{"compound": "HfSe2", "space_group": "I-42d", "method": "DFT (PBE)", "calculated band gap [eV]": 2.0, "lab value": "HfSe2 (P-3m1): band gap = 1.1 eV"}
{"compound": "InGaAsSb", "space_group": "R3m", "system": "+3% biaxial strain in the (10-10) plane, other dimensions held", "method": "DFT (PBEsol)", "calculated band gap [eV]": 0.0}
{"compound": "Cd2SSe", "space_group": "Cm", "system": "-1% (100) biaxial strain", "method": "PBE0", "calculated band gap [eV]": 2.4}
{"compound": "TaNb", "space_group": "Pm-3m", "method": "rSCAN", "calculated band gap [eV]": 0.0}
{"compound": "GaAlBi2", "space_group": "P-4m2", "system": "+4.5% shear strain between [100] and [001]", "method": "DFT (PBE)", "calculated band gap [eV]": 0.0}
{"compound": "brookite TiO2", "space_group": "Pbca", "system": "-1.6% biaxial strain in the (010) plane", "method": "GFN1-xTB (tight binding)", "calculated band gap [eV]": 2.0, "lab value": "unstrained TiO2 (brookite, Pbca): band gap = 3.0 eV"}
{"compound": "Sn4CdZnO6", "space_group": "Cm", "system": "+0.75% (010) biaxial strain", "method": "DFT (PBE)", "calculated band gap [eV]": 1.0}
{"compound": "AgZrGe", "space_group": "I4/mmm", "method": "DFT (LDA)", "calculated band gap [eV]": 0.0}
{"compound": "Co3O4", "space_group": "Fd-3m", "method": "rSCAN", "remark": "doubtful", "calculated band gap [eV]": 0.0}
{"compound": "wurtzite ZnO", "system": "+1.5% axial strain in the [11-20] direction", "method": "HSE06@PBE", "calculated band gap [eV]": 2.6, "lab value": "unstrained ZnO (hexagonal, P63mc): band gap = 3.3 eV"}
{"compound": "AlFeCo2", "space_group": "Cmmm", "method": "DFT (LDA)", "calculated band gap [eV]": 0.0}
{"compound": "TaO", "space_group": "Pm-3m", "method": "r2SCAN+rVV10", "calculated band gap [eV]": 0.0}
{"compound": "Al6GaYO12", "space_group": "P1", "method": "RPBE", "calculated band gap [eV]": 3.8}
{"compound": "Ga2NP", "space_group": "P-6m2", "method": "DFT (PBEsol)", "calculated band gap [eV]": 0.0}
{"compound": "Cd4PbSe5", "space_group": "Imm2", "system": "+1.5% (010) biaxial strain", "method": "HSE06@PBE", "calculated band gap [eV]": 1.6}
{"compound": "LaOCl", "space_group": "P4/nmm", "method": "hybrid DFT (HSE06)", "calculated band gap [eV]": 5.6}
{"compound": "SiGe", "space_group": "P-3m1", "system": "-4.5% axial strain in the [0001] direction", "method": "DFT (LDA)", "remark": "doubtful: so small a gap may close between the k-points", "calculated band gap [eV]": 0.1, "lab value": "Si0.5Ge0.5 (alloy, amorphous): optical gap = 1.45 eV (film, hydrogenated a-Si,Ge:H, about 50 at.% Ge, glow discharge, Tauc plot)"}
{"compound": "Y2GaInN4", "space_group": "Pm", "method": "DFT (PBEsol)", "calculated band gap [eV]": 0.6}
{"compound": "SnSi2C3", "space_group": "P3m1", "system": "-2% biaxial strain in the (0001) plane", "method": "DFT (PBE)", "calculated band gap [eV]": 0.2}
{"compound": "BeBrCl", "space_group": "Ima2", "method": "HSE06@PBE", "calculated band gap [eV]": 7.0}
{"compound": "Al2Ga3AsSb4", "space_group": "Imm2", "system": "+2.25% [100]/[001] shear strain", "method": "DFT (PBEsol)", "calculated band gap [eV]": 0.3}
{"compound": "Al7Pt2Nb3", "space_group": "Fmmm", "method": "r2SCAN+rVV10", "calculated band gap [eV]": 0.0}
{"compound": "wurtzite CdTe", "space_group": "P63mc", "method": "DFT (r2SCAN)", "calculated band gap [eV]": 1.3, "lab value": "CdTe (P63mc): band gap = 1.47 eV (film, UV-Vis absorption)"}
{"compound": "Ti2LaNaO6", "space_group": "P4/mmm", "method": "r2SCANh", "calculated band gap [eV]": 3.2}
{"compound": "ZnCdS2", "space_group": "P3m1", "method": "PBE+U", "calculated band gap [eV]": 1.5}
{"compound": "Nb8AsP7", "space_group": "C2", "system": "+1.5% (001) biaxial strain, out-of-plane dimension fixed", "method": "DFT (PBE)", "calculated band gap [eV]": 0.0}
{"compound": "NiO", "space_group": "P42/mmc", "system": "-1% axial strain in the [100] direction", "method": "hybrid DFT (HSE06)", "calculated band gap [eV]": 2.3, "lab value": "unstrained NiO (Fm-3m): band gap = 4.2 eV (probably optical gap)"}
{"compound": "InAg", "space_group": "P4/mmm", "system": "input structure in space group P4/mmm", "method": "r2SCAN+rVV10", "calculated band gap [eV]": 0.0}
{"compound": "GeInSbS4", "space_group": "R3m", "method": "hybrid DFT (HSE06)", "remark": "doubtful: the step to a band edge, which was taken from another method's bands, may not hold here", "calculated band gap [eV]": 0.3}
{"compound": "Cu2ClI", "space_group": "R-3m", "method": "GFN1-xTB (tight binding)", "calculated band gap [eV]": 1.0}
{"compound": "HfS2", "system": "2D sheet, using the HfSe2 cell parameters", "method": "WC", "calculated band gap [eV]": 1.6}
{"compound": "MoIrO5", "space_group": "Amm2", "system": "+2.4% (001) biaxial strain", "method": "DFT (LDA)", "calculated band gap [eV]": 0.0}